compound; space group; case; method; remark; result; observed
Ti2CN; P4/mmm; uniaxial strain ε = +1.6% along [100]; DFT (PBEsol); -; lowest optical phonon frequency at Γ (imaginary shown as negative) 293.7 cm-1; -
tin platinum sulfide SnPtS4; C2/m; under biaxial strain of +1.5% in the (001) plane; DFT-LDA; doubtful; harmonic mean of the directional hole effective masses 0.702 m_e; -
titanium vanadium tungsten nitride TiV2W3N6; Imm2; -; DFT (PBE); -; density of electronic states g(E) within roughly 0.4 eV on either side of the Fermi level 0.376 states/eV per atom; -
Fe5Co3; Im-3m; +3% biaxial strain in the (111) plane; DFT (PBEsol); doubtful; E_strained − E_unstrained 26.39 meV per atom; -
ordered Cd0.5Zn0.5Te; P3m1; -; Stillinger-Weber (force field); without LO-TO splitting; ω_max(Γ) 265 cm-1; -
Ba3HfTi2O9; Pmm2; +0.8% uniaxial strain along [010]; DFT (PBE); -; "E_strained − E_unstrained 0.557 meV per atom; longitudinal stress in uniaxial tension (+) or compression (−) 1.755 GPa"; -
In2SbAs; P-4m2; +2% biaxial strain in the (001) plane; PET-OMAD-S (machine-learned potential); -; "E_strained − E_unstrained 4.356 meV per atom; mean in-plane stress σ_∥ (positive = tensile) 1.107 GPa"; -
AlNO4; P3221; -; DFT (PBE); doubtful; harmonic mean of the directional hole effective masses 6.503 m_e; -
strontium titanium oxide SrTiO3; P63/mmc; -; DFT (r2SCAN); -; harmonic mean of the directional hole effective masses 1.511 m_e; -
cubic LaAlO3; -; under biaxial strain of +1% in the (001) plane; revPBE+D3(BJ); -; volume 10.9 Å³ per atom; unstrained LaAlO3 (Pm-3m): volume 11.11 Å³/atom (diffraction)
HfZrS2Se2; -; sheet, -1% biaxial strain in its plane; DFT (PBE); -; E_vac − E_VBM 5.75 eV; -
4H-ZnSe; P63mc; -; r²SCAN+rVV10; -; calculated band gap 1.84 eV; ZnSe (zincblende, F-43m): band gap 2.7 eV (298 K)
C14 TiZn2; -; -; BLYP; -; volume 15.3 Å³ per atom; volume 15.19 Å³/atom (diffraction)
magnesium lanthanum lutetium oxide MgLaLuO4; I4mm; -; DFT (PBE); -; harmonic mean of the directional hole effective masses 2.188 m_e; -
NbSSe; -; sheet, +0.75% biaxial strain in its plane; DFT (r2SCAN); doubtful; E_vac − E_F 5.81 eV; -
lithium tantalum niobium oxide Li2TaNbO6; R-3; under biaxial strain of +2% in the (0001) plane; HSE06@PBE; -; calculated smallest direct gap 4.818 eV; -
indium gallium aluminum nitride InGaAl2N4; Pm; under biaxial strain of +2% in the (001) plane; PET-OMat-S (machine-learned potential); -; "E_strained − E_unstrained 9.560 meV per atom; mean in-plane stress σ_∥ (positive = tensile) 6.173 GPa"; -
CsCl-type PdMg; Pm-3m; -; DFT (PBE); -; "density of electronic states g(E) within roughly 0.2 eV on either side of the Fermi level 0.458 states/eV per atom; average Fermi velocity 7.900 10⁵ m/s; directionally averaged bare plasma frequency 7.556 eV; direction-averaged ρλ 8.208 10⁻¹⁶ Ω m²"; -
Hf2Zr3Se10; I4/mmm; -; DFT (PBE); -; volume 23.8 Å³ per atom; -
Al-Fe compound Al3Fe; Pm-3m; -; DFT (r2SCAN); doubtful; "density of electronic states g(E) within roughly 0.2 eV on either side of the Fermi level 0.663 states/eV per atom; average Fermi velocity 4.120 10⁵ m/s"; -
Ru-Ir compound RuIr; P-6m2; lattice fixed to that of LiIr; DFT (PBE); -; calculated band gap 0.00 eV; -
Ca2AlTaO6; I4/m; -; MACE-MPA-0 (machine-learned potential); -; volume 11.5 Å³ per atom; -
potassium lanthanum tin oxide KLaSn2O6; P4/mmm; -; SCAN; -; calculated band gap 2.14 eV; -
stannite Cu2ZnGeS4; I-42m; -; hybrid DFT (HSE06); -; calculated band gap 1.32 eV; band gap 2.25 eV (stannite, 300 K, direct)
lanthanum yttrium oxide LaYO3; P3m1; -; revPBE; doubtful: it includes the strain energy of another functional's geometry; E_f -3.25 eV/atom; -
GaAlAsSb; R3m; -; DFT (PBE); -; "elastic modulus C33 112.3 GPa; elastic modulus C44 29.50 GPa; ν_VRH 0.243; Vickers hardness predicted by an empirical model 5.107 GPa; speed of sound (longitudinal, polycrystalline) 4.675 km/s; polycrystalline transverse sound velocity 2.724 km/s"; -
CoBrCl; -; ultrathin sheet, both in-plane lattice constants changed by +1%; MACE-MPA-0 (machine-learned potential); -; "E_strained − E_unstrained 1.355 meV per atom; mean in-plane 2D stress (positive = tensile) 0.552 N/m"; -
zinc-blende GaAs; F-43m; -; GW (G₀W₀@LDA); -; calculated smallest direct gap 0.939 eV; band gap 1.4 eV (zincblende)
GaAl2As2Sb; P3m1; -; DFT-LDA; -; "Voigt–Reuss–Hill shear modulus 35.59 GPa; aggregate Young's modulus Y (VRH) 90.45 GPa; elastic modulus C11 117.3 GPa; elastic modulus C12 42.08 GPa; elastic modulus C13 34.83 GPa; elastic modulus C33 133.5 GPa"; -
zirconium niobium hydride ZrNb2H4; I41/a; -; DFT (PBE); -; calculated band gap 0.00 eV; -
Na2O6IBr; Cm; -; DFT (PBEsol); -; E_f -0.82 eV/atom; -
FeCoTe2; Imm2; +2.4% biaxial strain in the (001) plane, other dimensions held; DFT (PBEsol); -; calculated band gap 0.00 eV; -